Simulation summary

orthorhombic ZrRu2O5 (Cmcm, no. 63) by DFT-r2SCAN → density 6.25 g/cm³, energy above competing phases 284 meV/atom, cohesive energy 5.85 eV/atom, states at Fermi level 0.24 per eV per atom
triclinic Cs10Rb2TiPb5Sn3S4 (P-1, no. 2) by r2SCAN+rVV10 → shear modulus 4 GPa, Young's modulus 11 GPa
orthorhombic Mn2SeS (Pmma, no. 51) by DFT-r2SCAN → largest atomic moment 4.00 μB, magnetisation 0.00 T, lead of parallel spins over the best other order -367 meV per magnetic atom
triclinic Te2Se2O3 (P1, no. 1) by r2SCAN+rVV10 → volume 21.3 Å³ per atom
orthorhombic Nb3Si (Pnma, no. 62), non-spin-polarized by DFT-r2SCAN → volume 17.0 Å³ per atom [experiment: Nb3Si (Pm-3m): volume = 18.79 Å³/atom (diffraction)]
monoclinic La3Mg4Sb5O21 (C2, no. 5) by r2SCAN+U → calculated band gap 2.34 eV
LaInO3 (Pnma) by DFT-r2SCAN → calculated least direct gap 2.77 eV
orthorhombic ZrTi2Fe (Cmcm, no. 63) by DFT-r2SCAN → density 5.88 g/cm³, cohesive energy 4.95 eV/atom, states at Fermi level 0.939 per eV per atom
gamma-Ge3N4 (Fd-3m), (100) surface by DFT-r2SCAN → surface energy 1.92 J/m²
K4Pt5I6Cl12 (P-1), start: HSE06 by GW (G₀W₀@HSE06) → calculated band gap 2.95 eV
NiVO(AsO4) (Pnma) by r2SCAN+U → calculated band gap 1.32 eV
orthorhombic Ru2WO6 (Pbcn, no. 60) by DFT-r2SCAN (remark: the magnetic order is undecided) → largest atomic moment 0.88 μB, magnetisation 0.25 T, size of the spin polarisation at Fermi level 79 %, lead of parallel spins over the best other order 0.0 meV per magnetic atom
hexagonal CuSb (P63/mmc, no. 194) by r2SCAN+rVV10 → density 8.10 g/cm³, cohesive energy 3.43 eV/atom, states at Fermi level 0.439 per eV per atom
monoclinic Mn2VTe5 (C2/m, no. 12) by r2SCAN+rVV10 → largest atomic moment 3.95 μB, magnetisation 0.51 T, size of the spin polarisation at Fermi level 85 %, lead of parallel spins over the best other order 25 meV per magnetic atom
V2Fe4ZnSi (P4/mmm), (110) surface by DFT-r2SCAN → surface energy 2.47 J/m²
NaV4O8 (C2/m) by r2SCAN+U → volume 10.8 Å³ per atom
hexagonal Al3BC3 (P63/mmc, no. 194) by DFT-r2SCAN → bulk modulus 159 GPa [experiment: Al3BC3 (phase not stated): bulk modulus = 123 GPa (ceramic)]
tetragonal RhPdAs (P4/nmm, no. 129) by DFT-r2SCAN → bulk modulus 166 GPa
Y2GaN3 (C2/c) by DFT-r2SCAN → volume 13.6 Å³ per atom
trigonal FeCo2Pd3 (P-3m1, no. 164) by DFT-r2SCAN → formation energy -0.03 eV per atom
monoclinic Sn3O5 (P21/c, no. 14) by r2SCAN+rVV10 → net magnetic moment 0.00 μB per atom
6H-strontium manganite by r2SCAN+U → formation energy -2.54 eV per atom
trigonal AlTi2N3 (P-3m1, no. 164) by DFT-r2SCAN → largest atomic moment 0.06 μB, magnetisation 0.06 T, size of the spin polarisation at Fermi level 10 %
orthorhombic Ru3Si (Pnma, no. 62) by DFT-r2SCAN → net magnetic moment 0.00 μB per atom
YCo3Ag3 (P21/m) by DFT-r2SCAN (remark: the magnetic order is undecided) → net magnetic moment 0.78 μB per atom
monoclinic Ba2La2NbAs5 (P21/m, no. 11) by DFT-r2SCAN → density 5.39 g/cm³, energy above competing phases 45 meV/atom, cohesive energy 4.64 eV/atom
orthorhombic WFe5P3 (Amm2, no. 38) by DFT-r2SCAN → self-consistent anisotropy field in r2SCAN 3.1 T, self-consistent magnetic hardness κ in r2SCAN 1.09, self-consistent bound on the energy product in r2SCAN 339 kJ/m³, magnetisation μ0M in r2SCAN 1.31 T
orthorhombic MgV2Se4 (Pmc21, no. 26) by r2SCAN+rVV10 → largest atomic moment 1.94 μB, magnetisation 0.33 T, lead of parallel spins over the best other order 9 meV per magnetic atom
tetragonal Cu5InSe4 (P-4, no. 81) by r2SCAN+rVV10 → net magnetic moment 0.00 μB per atom
YPtCrO5 (P212121) by r2SCAN+U → volume 11.0 Å³ per atom
Au2Ir2Te5 (C2/m) by r2SCAN+rVV10 → formation energy -0.18 eV per atom
Mn4GeSe2 (I4/mmm) by DFT-r2SCAN → net magnetic moment 0.00 μB per atom